Simulation summary

| Formula | Symmetry | Method | Cell volume per atom [A^3/atom] | lab value |
|---|---|---|---|---|
| monoclinic Ni5Zr3Te6 | Cm | r2SCAN+rVV10 | 22.2 | - |
| rhombohedral CsRb3O2 | R-3m | DFT-HSE06 | 31.6 | - |
| tetragonal Sr2Ac2Fe4O11 | P4/mmm | DFT-r2SCAN | 13.0 | - |
| orthorhombic Cr2UO6 | Fddd | r2SCAN+rVV10 | 11.0 | Cr2UO6 (P-31m): volume = 11.07 Å³/atom (diffraction) |
| orthorhombic BeCO3 (beryllium carbonate) | P2_12_12_1 | DFT-r2SCAN | 10.1 | - |
| Li7N2F | Cmcm | DFT-r2SCAN | 10.7 | - |
| orthorhombic TiMnCo2H | Immm | DFT-r2SCAN | 10.7 | - |
| trigonal LuRhI | P-3m1 | r2SCAN+rVV10 | 27.7 | - |
| orthorhombic GdSI | Pmmn | r2SCAN+D3 | 35.1 | - |
| Mn3Al | P21 | DFT-r2SCAN | 14.2 | - |
| cubic Cs2CuScBr6 | Fm-3m | DFT-r2SCAN | 31.0 | - |
| rhombohedral AuCrTe2 | R-3m | DFT-r2SCAN | 28.4 | - |